orthorhombic potassium zinc selenide K2ZnSe2 [Ibam] was studied in hybrid DFT (HSE06), where its mass per unit volume equals 3.349 g cm⁻³, its mean nearest-neighbour distance equals 2.837 angstrom, its cell length a equals 6.977 angstrom, its cell length b equals 13.20 angstrom, its c-axis lattice parameter equals 6.492 angstrom and its average of the 2 shortest interatomic distances from the Se site equals 2.507 angstrom. Measurements on K2ZnSe2 (Ibam) find a = 6.928 Å (powder XRD, on the paper's own axes).